As measured, NiSi (Pnma) has a formation enthalpy of -86.3 kJ/mol.
Q: What does OFR2 give for B31 NiSi?
A: The heat of formation is -0.49 eV per atom.

In experiments on CuO (C2/c), the ordered moment is 0.6 μB (monoclinic, for Cu).
Task: estimate the r2SCAN+D3 result for monoclinic CuO (C2/c).
Answer: m_spin(Cu) 0.58 μ_B

Q: What does r²SCAN give for pyrochlore Y₂Ti₂O₇?
A: The maximum Gamma-point phonon wavenumber with the LO-TO correction is 783 cm-1.

Q: What does r2SCAN+rVV10 give for KInS2 (C2/c)?
A: The cell parameter a is 10.991 Å, the unit-cell parameter b is 10.990 Å, the c is 14.999 Å and the interaxial angle β is 101.72 °.

In experiments on KCl (Fm-3m), the bulk modulus is 19.7 GPa (4.2 K).
Q: What does r2SCAN0 give for rock-salt KCl (Fm-3m)?
A: The B0 is 19 GPa.

In experiments on Sr2SnS3F2 (Pnma), a = 5.936, b = 18.842, c = 5.949 Å (diffraction, on the paper's own axes).
Task: estimate the r2SCAN+rVV10 result for Sr₂SnS₃F₂ (Pnma).
Answer: cell parameter a 5.929 Å, unit-cell parameter b 18.817 Å and c 5.922 Å

Q: What does revTPSS give for CrP4 (C2/c)?
A: The magnetic moment per atom is 0.00 μB/atom.

Experimentally, Cu2ZnGeSe4 (I-42m) has a volume of 21.73 Å³/atom (diffraction).
Q: What does PBE0 give for stannite Cu2ZnGeSe4 (I-42m)?
A: The V/N is 22.1 Å³ per atom.